Computed values

* cubic VRhSb (space group F-43m): r2SCAN+rVV10 N(E) within ~0.4 eV of EF 0.700 states/eV per atom, DOS spin polarization near EF 94.11 %, largest local magnetic moment (spin contribution) 1.249 μ_B
* TaRhCuGa (space group F-43m), neutral Ga vacancy, 32-atom cell: HSE06 calculated widest gap in the density of states around EF 0.470 eV, calculated energy separation between the highest filled and lowest empty states 0.000 eV
* trigonal CoSeS (space group P3m1), sheet, 3 layers thick: LDA (VWN) N(E) within ~0.2 eV of EF 0.687 states/eV per atom
* tetragonal NiAu (space group P4/nmm): PBEsol+SOC (remark: doubtful: the k-mesh, or the interpolation on it, may be too coarse) magnetization M 0.21 μ_B/atom
* TiRuNiAl (space group F-43m), Mn substituting for Ni, 1 in 8: HSE06 substitutional energy 0.81 eV
* (110) orthorhombic Bi3SbS6 surface (space group Cmc21), 8.5 Å thick: sX-LDA EA 3.87 eV
* tetragonal Mo4GaSe8 (space group I-4m2), Te incorporated on the Se sublattice (TeSe) (3-fold site), 1-in-16 replacement: r2SCAN (remark: doubtful: the cells may differ in a second way, such as a distortion that only some of them made, so their differences needn't come from the stated change) N(E) within ~0.4 eV of EF 0.273 states/eV per atom, DOS spin polarization near EF -22.63 %, total spin moment ms of the cell 2 μ_B, largest local magnetic moment (spin contribution) 0.226 μ_B
* BaGaP2O8 (space group C2/m), neutral Ga interstitial, 36-atom cell: r2SCAN maximum host-atom displacement Δr_max 0.608 angstrom
* orthorhombic Ti3Cu4Al (space group Pmm2), Pd incorporated on the Cu sublattice (PdCu) (site 3 of 3), 1-in-16 replacement: r2SCAN N(E) within ~0.4 eV of EF 0.641 states/eV per atom
* TaW (space group P4/nmm): r2SCAN+SOC N(E) within ~0.4 eV of EF 0.720 states/eV per atom
* monoclinic Sr2IrCdIn (space group Cm): HSE06 formation energy -0.33 eV per atom
* CaMg2Cu2, (010) film, about 9 Å thick (on the ordered crystal's own axes), with Hg for the outermost Mg: r2SCAN workfunction 3.29 eV
* rhombohedral ScIn2AlN4 (space group R3m): r2SCAN calculated widest gap in the density of states around EF 2.068 eV, calculated energy separation between the highest filled and lowest empty states 2.068 eV
* cubic CaTiF6 (space group Fm-3m), O incorporated on the F sublattice (OF), 1-in-24 replacement: SOGGA total spin moment ms of the cell 1 μ_B, largest local magnetic moment (spin contribution) 0.716 μ_B
* tetragonal Zn2SnGeAs4 (space group I-4), Si incorporated on the Sn sublattice (SiSn), 1-in-5 replacement: r2SCAN calculated widest gap in the density of states around EF 0.581 eV, calculated energy separation between the highest filled and lowest empty states 0.581 eV
* Ca3Zn2As4 (space group C2/m), (010) surface, 6.2 Å film: r2SCAN+SOC EA 3.50 eV
* tetragonal Y2Co2In (space group P4/mbm): LDA calculated bandgap 0.00 eV
* (110) cubic TiPdCuIn surface (space group F-43m), 6.7 Å thick: TASK N(E) within ~0.2 eV of EF 0.780 states/eV per atom
* Y2ZnIn, (110) film, ≈10-Å-thick layer: HSE06 workfunction 3.74 eV
* tetragonal Sr2Ir2GaSi (space group P4mm): r2SCAN N(E) within ~0.4 eV of EF 0.449 states/eV per atom
* monoclinic Cu4AlInS6 (space group Cm): PET-OMat-S (machine-learned potential) formation energy -0.51 eV per atom
* trigonal ZrSiC2 (space group P3m1), neutral vacancy on the Si sublattice (VSi), 36-site supercell, all Δμ = 0 relative to the elemental phases: PET-OMat-S (machine-learned potential) defect formation energy 5.65 eV
* monoclinic ZrVTe4 (space group P2/m): r2SCAN+D3(BJ) average layer-to-layer distance 6.597 angstrom
* FeSi-type RuSi: PBEsol+DMFT largest paramagnetic-state d-shell local moment at long times 0.048 μ_B, largest instantaneous d-shell magnetic moment 1.423 μ_B
* hexagonal SrMgGa4 (space group P-6m2): r2SCAN+D3(BJ) calculated bandgap 0.00 eV
* α-CuGaO2, Pd incorporated on the Cu sublattice (PdCu), 25% Pd-doped: r2SCAN total spin moment ms of the cell 1 μ_B, largest local magnetic moment (spin contribution) 0.374 μ_B
* CaLa2Te3, (10-10) film, about 12 Å thick ({211} on the underlying cubic axes): PBEsol unit-cell edge length a 4.487 angstrom, cell parameter along the b axis 11.06 angstrom, avg. NN distance rNN 3.077 angstrom, thickness d from the bottommost to the topmost atom 10.17 angstrom
* monoclinic Ga5Al2As6Sb (space group Cm), neutral Sb-on-As antisite (SbAs) (site 6 of 6), 42-site supercell, all Δμ = 0 relative to the elemental phases: rev-vdW-DF2 (remark: doubtful: it includes the strain energy of another functional's geometry) defect formation energy 0.63 eV
* hexagonal Fe3Sn (space group P63/mmc): vdW-DF2 N(E) within ~0.4 eV of EF 0.643 states/eV per atom, DOS spin polarization near EF -19.24 %, largest local magnetic moment (spin contribution) 2.296 μ_B [experiment: ordered moment 2.27 μB (single crystal, for Fe, 2 K, SQUID saturation magnetisation per Fe)]
* trigonal RbLiSiF6 (space group P312), neutral F interstitial (F_i), 27-site supercell, all Δμ = 0 relative to the elemental phases: HSE06 defect formation energy 0.81 eV
* Pb3SnS4 (space group C2/m), (010) surface, 8.3 Å film: r2SCAN calculated bandgap 1.44 eV
* monoclinic In2Al3P2As3 (space group Cm): r2SCAN unit-cell edge length a 13.46 angstrom, cell parameter along the b axis 4.075 angstrom, lattice parameter c 9.986 angstrom